PBEsol gives YScBi2O8 (P2) a VRH shear modulus G of 39.79 GPa, a Young's modulus (Voigt–Reuss–Hill average) of 101.9 GPa, a highest Γ-point phonon frequency of the simulation cell of 637.7 cm-1, an energy of mixing ΔE<sub>mix</sub> (reference states: YBiO<sub>4</sub> and ScBiO<sub>4</sub>, both in space group P2/c) of 26.76 meV per atom, a polycrystalline Poisson's ratio ν (Hill average) of 0.280 and a longitudinal wave velocity of the polycrystalline aggregate of 4.250 km/s.
MACE-MPA-0 (machine-learned potential) predicts that Ru3Ni2Al5 (P2/m) has a VRH shear modulus G of 105.5 GPa, a Young's modulus (Voigt–Reuss–Hill average) of 265.7 GPa, a polycrystalline Poisson's ratio ν (Hill average) of 0.259, a longitudinal wave velocity of the polycrystalline aggregate of 6.772 km/s, a v<sub>t</sub> (polycrystal) of 3.863 km/s and a Debye temperature (elastic) of 543.0 K.
In the lab, HfSiO4 (I41/amd) shows a Young's modulus of 297 GPa (powder, nanoindentation). PBEsol predicts that hafnium silicate (HfSiO<sub>4</sub>) (No. 141) has a VRH shear modulus G of 111.0 GPa, a Young's modulus (Voigt–Reuss–Hill average) of 287.8 GPa, an elastic constant C<sub>11</sub> of 441.3 GPa, an elastic constant C<sub>12</sub> of 73.41 GPa and an elastic constant C<sub>13</sub> of 152.9 GPa.
PET-MAD-S 1.6+D3(BJ) (machine-learned potential) predicts that vanadium pentasulfide (V<sub>2</sub>S<sub>5</sub>) (No. 11) has a VRH shear modulus G of 20.97 GPa, a Young's modulus (Voigt–Reuss–Hill average) of 53.77 GPa and a polycrystalline Poisson's ratio ν (Hill average) of 0.282.
SevenNet-0 (machine-learned potential) gives N1 Ti3 (No. 167) a VRH shear modulus G of 46.66 GPa, a Young's modulus (Voigt–Reuss–Hill average) of 125.7 GPa, an elastic constant C<sub>11</sub> of 194.5 GPa, an elastic constant C<sub>12</sub> of 103.4 GPa, an elastic constant C<sub>13</sub> of 101.0 GPa and an elastic constant C<sub>33</sub> of 235.2 GPa.
PET-OMat-S (machine-learned potential) gives Co1 Ir10 Ni1 (No. 139) a VRH shear modulus G of 186.2 GPa, a Young's modulus (Voigt–Reuss–Hill average) of 463.3 GPa, a highest Γ-point phonon frequency of the simulation cell of 242.3 cm-1, an energy of mixing ΔE<sub>mix</sub> (reference states: Ir<sub>5</sub>Ni and Ir<sub>5</sub>Co, both in space group P4/mmm) of 2.940 meV per atom, a polycrystalline Poisson's ratio ν (Hill average) of 0.244 and a longitudinal wave velocity of the polycrystalline aggregate of 5.213 km/s.
GFN1-xTB (tight binding) gives Al1 As5 B1 Ga3 (No. 160) a VRH shear modulus G of 30.92 GPa, a Young's modulus (Voigt–Reuss–Hill average) of 80.98 GPa, an elastic constant C<sub>11</sub> of 113.4 GPa, an elastic constant C<sub>12</sub> of 54.92 GPa, an elastic constant C<sub>13</sub> of 40.55 GPa and an elastic constant C<sub>33</sub> of 140.0 GPa.
PET-OMAD-S (machine-learned potential) predicts that C1 Hf1 O1 Zr1 (No. 123) has a VRH shear modulus G of 113.7 GPa, a Young's modulus (Voigt–Reuss–Hill average) of 290.2 GPa, an elastic constant C<sub>11</sub> of 347.5 GPa, an elastic constant C<sub>12</sub> of 203.6 GPa, an elastic constant C<sub>13</sub> of 81.70 GPa and an elastic constant C<sub>33</sub> of 518.3 GPa.
MACE-MPA-0 (machine-learned potential) gives Hg2Cu3S3Te2 (R3m) a VRH shear modulus G of 11.98 GPa, a Young's modulus (Voigt–Reuss–Hill average) of 33.21 GPa, an elastic constant C<sub>11</sub> of 58.30 GPa, an elastic constant C<sub>12</sub> of 40.47 GPa, an elastic constant C<sub>13</sub> of 38.35 GPa and an elastic constant C<sub>33</sub> of 97.30 GPa.
PBEsol predicts that orthorhombic lanthanum tantalate has a VRH shear modulus G of 70.36 GPa, a Young's modulus (Voigt–Reuss–Hill average) of 179.4 GPa, a polycrystalline Poisson's ratio ν (Hill average) of 0.275, a longitudinal wave velocity of the polycrystalline aggregate of 5.369 km/s and a v<sub>t</sub> (polycrystal) of 2.991 km/s.
rev-vdW-DF2 predicts that Hf1 Sn1 Te4 (No. 12) has a VRH shear modulus G of 12.87 GPa, a Young's modulus (Voigt–Reuss–Hill average) of 33.65 GPa and a polycrystalline Poisson's ratio ν (Hill average) of 0.307.
SevenNet-0 (machine-learned potential) predicts that CsKRbLaI6 (R3) has a VRH shear modulus G of 1.44 GPa, a Young's modulus (Voigt–Reuss–Hill average) of 4.07 GPa, an elastic constant C<sub>11</sub> of 8.93 GPa, an elastic constant C<sub>12</sub> of 6.51 GPa, an elastic constant C<sub>13</sub> of 6.62 GPa and an elastic constant C<sub>33</sub> of 8.44 GPa.
PET-OMat-S (machine-learned potential) gives Ba1 S4 Sr3 (No. 123) a VRH shear modulus G of 29.42 GPa, a Young's modulus (Voigt–Reuss–Hill average) of 72.68 GPa, an elastic constant C<sub>11</sub> of 82.84 GPa, an elastic constant C<sub>12</sub> of 36.47 GPa, an elastic constant C<sub>13</sub> of 17.93 GPa and an elastic constant C<sub>33</sub> of 101.3 GPa.
PET-MAD-S 1.6 (machine-learned potential) predicts that Ag2 Ga1 Rh1 (No. 123) has a VRH shear modulus G of 51.09 GPa, a Young's modulus (Voigt–Reuss–Hill average) of 135.2 GPa, an elastic constant C<sub>11</sub> of 181.7 GPa, an elastic constant C<sub>12</sub> of 142.8 GPa, an elastic constant C<sub>13</sub> of 86.86 GPa and an elastic constant C<sub>33</sub> of 167.7 GPa.
PET-MAD-S 1.6 (machine-learned potential) gives As2 La6 Sb1 Te3 (No. 12) a VRH shear modulus G of 29.03 GPa, a Young's modulus (Voigt–Reuss–Hill average) of 74.45 GPa, a highest Γ-point phonon frequency of the simulation cell of 153.4 cm-1, an energy of mixing ΔE<sub>mix</sub> (reference states: La<sub>2</sub>AsTe and La<sub>2</sub>SbTe, both in space group P4/mmm) of -3.842 meV per atom, a polycrystalline Poisson's ratio ν (Hill average) of 0.282 and a longitudinal wave velocity of the polycrystalline aggregate of 3.901 km/s.
rev-vdW-DF2 predicts that Sn2PtSe6 (P-3m1) has a VRH shear modulus G of 20.30 GPa, a Young's modulus (Voigt–Reuss–Hill average) of 52.03 GPa, an elastic constant C<sub>11</sub> of 116.5 GPa, an elastic constant C<sub>12</sub> of 37.70 GPa, an elastic constant C<sub>13</sub> of 24.54 GPa and an elastic constant C<sub>33</sub> of 31.50 GPa.